Simulation summary

Q: What does DFT (PBEsol) give for Ca2Ni3Ga (R-3m)?
A: The ΔH_f is -0.3 eV atom⁻¹.

Task: estimate the DFT (PBEsol) result for NbRh2Zn (I4/mmm).
Answer: C13 207.3 GPa, C33 312.1 GPa, C44 108.1 GPa, ν_H 0.340, polycrystalline longitudinal elastic wave velocity v_l 5.706 km/s and transverse acoustic velocity v_T in polycrystalline form 2.807 km/s

As measured, CN2Zn (I-42d) has a band gap of 4.32 eV (indirect gap).
Q: What does B3PW91 give for rhombohedral CN2Zn (R-3m, no. 166)?
A: The calculated bandgap is 3.7 eV.

Task: estimate the PBE0 result for tetragonal Br6Cs2KY (P4/mmm, no. 123) (P4/mmm ordering, 67% unlike pairs) (remark: doubtful: it includes the strain energy of another functional's geometry).
Answer: ΔE vs. Fm-3m order 48.90 meV per atom

Task: estimate the DFT (r2SCAN) result for TiGeO4 (P-421m).
Answer: volume per atom 10 Å³ per atom

Task: estimate the DFT (PBEsol) result for orthorhombic La3O8YZn2 (Amm2, no. 38).
Answer: ΔH_f -2.8 eV atom⁻¹

Q: What does DFT (LDA) give for tetragonal MgPt8 (I4/mmm, no. 139)?
A: The near-Fermi-level density of states (DOS, window half-width ≈ 0.2 eV) is 1.002 states/eV per atom.

Q: What does DFT (LDA) give for trigonal Ag3IrPt4 (P3m1, no. 156) (remark: doubtful)?
A: The magnetization M is 0.0 μ_B/atom.

Q: What does GAM give for rhombohedral Ge5SSe3Te (R3m, no. 160) (R3m ordering, 29% unlike pairs)?
A: The calculated bandgap is 0.4 eV.

Q: What does MVS give for Na2LaYS4 (I-4m2)?
A: The effective mass of electrons is 0.45 m₀.

Task: estimate the SevenNet-l3i5 (machine-learned potential) result for tetragonal Ga4InIrY (P4/mmm, no. 123).
Answer: lowest Γ-point phonon frequency excluding acoustic modes (imaginary reported as negative) 52.32 1/cm

Measurements on GeV3 (Pm-3n) find a = 4.775 Å (diffraction).
Task: estimate the DFT (r2SCAN) result for A15-type GeV3.
Answer: crystal density 7.051 g/cc, mean nearest-neighbour distance 2.438 Å, lattice parameter a 4.736 Å and Ge-site bond length averaged over the 12 nearest neighbours 2.647 Å

Q: What does PBE0-1/3 give for tetragonal Se2TeZn3 (I-4m2, no. 119)?
A: The optical absorption threshold at 10 per micron is 4.326 eV, the reflectivity at 589 nm is 17.95 %, the refractive index at a wavelength of 589 nm is 2.470, the k (589 nm) is 0.000, the refractive index at a wavelength of 193 nm is 3.080 and the k (193 nm) is 1.204.

Task: estimate the MACE-MPA-0 (machine-learned potential) result for tetragonal AuCuO2Sb2Se2 (P-4m2, no. 115) (remark: without LO-TO splitting).
Answer: ω_max(Γ) 339 1/cm

Q: What does PET-MAD-S 1.6 (machine-learned potential) give for tetragonal Mg4SSe2Te (I-42m, no. 121)?
A: The K_0 is 47 GPa.

Q: What does PET-OMat-S+D3(BJ) (machine-learned potential) give for monoclinic CH3F (P21/c, no. 14)?
A: The volume per atom is 9 Å³ per atom.

Q: What does DFT (r2SCAN) give for orthorhombic Ag5Co6Ta (Cmmm, no. 65)?
A: The degree of spin polarisation around E_F is -36.53 % and the maximum local spin moment is 1.868 Bohr magnetons.

Q: What does DFT (r2SCAN) give for monoclinic Sb6ScY5 (C2/m, no. 12) (-1.5% isotropic strain within the (001) plane)?
A: The volume per atom is 29 Å³ per atom.

Q: What does DFT (PBEsol) give for trigonal AsHgP (P3m1, no. 156)?
A: The near-Fermi-level density of states (DOS, window half-width ≈ 0.2 eV) is 0.160 states/eV per atom, the mean Fermi speed is 6.231 10⁵ m/s, the arithmetic mean of the Voigt and Reuss shear moduli is 10.54 GPa, the aggregate Young's modulus Y (VRH) is 27.46 GPa, the C11 is 92.17 GPa and the C12 is 21.77 GPa.

Q: What does DFT (r2SCAN) give for MnZn7 (R-3m)?
A: The near-Fermi-level density of states (DOS, window half-width ≈ 0.4 eV) is 0.313 states/eV per atom and the maximum local spin moment is 3.281 Bohr magnetons.

Task: estimate the DFT (PBEsol) result for monoclinic Co2Cu3Ni6Ru4 (C2/m, no. 12) (-1.5% axial strain in the [010] direction).
Answer: near-Fermi-level density of states (DOS, window half-width ≈ 0.4 eV) 1.196 states/eV per atom, degree of spin polarisation around E_F -13.14 %, maximum local spin moment 0.971 Bohr magnetons, total energy per atom referenced to zero strain 2.454 meV per atom and σ_uniaxial (tensile > 0) -4.724 GPa

Task: estimate the DFT (r2SCAN) result for tetragonal Mo7Ti (P4/mmm, no. 123).
Answer: volume per atom 16 Å³ per atom

Q: What does SCAN+rVV10 give for tetragonal CO2 (P42/mnm, no. 136) (at a pressure of 2 GPa) (remark: doubtful)?
A: The directional harmonic mean hole mass ⟨1/m_h*⟩⁻¹ is 2.252 m₀.

Q: What does hybrid DFT (HSE06) give for orthorhombic CuInSnTe4 (Imma, no. 74)?
A: The calculated bandgap is 0.0 eV.

Q: What does MACE-MPA-0 (machine-learned potential) give for orthorhombic Si8TaW3 (Cmmm, no. 65)?
A: The ΔH_f is -0.4 eV atom⁻¹.

Task: estimate the r2SCAN+D3(BJ) result for rhombohedral Ag2Cl6Te (R-3, no. 148) (+0.5% isotropic strain within the (11-20) plane).
Answer: total energy per atom referenced to zero strain -0.004 meV per atom and average in-plane stress (tensile positive) 0.136 GPa

Task: estimate the PBEsol+DMFT result for B2 RuV (Pm-3m, no. 221).
Answer: largest paramagnetic-state d-shell local moment at long times 0.454 Bohr magnetons, max. d-shell μ_inst 1.889 Bohr magnetons and quasiparticle mass renormalisation 1.383

Q: What does GLLB-SC give for trigonal CHf2N4 (P-3m1, no. 164)?
A: The effective mass of electrons is 0.90 m₀.

Task: estimate the AK13 result for rhombohedral BGa4P5 (R3m, no. 160).
Answer: calculated smallest direct gap 1.032 eV

Q: What does DFT (r2SCAN) give for orthorhombic LuNb2ScSi2 (Pmma, no. 51)?
A: The near-Fermi-level density of states (DOS, window half-width ≈ 0.4 eV) is 0.723 states/eV per atom.

Task: estimate the hybrid DFT (HSE06) result for BaSrCl4 (P4/mmm) (+0.8% biaxial strain in the (110) plane).
Answer: lattice parameter a 5.076 Å, unit cell dimension c 7.264 Å, crystal density 3.253 g/cc, mean nearest-neighbour distance 3.094 Å, minimum first-shell coordination distance d_min of Ba 3.163 Å and maximum distance from Ba to its first-shell neighbors 3.163 Å

Q: What does DFT (r2SCAN) give for monoclinic Ag5V (P2/m, no. 10)?
A: The ΔH_f is 0.2 eV atom⁻¹.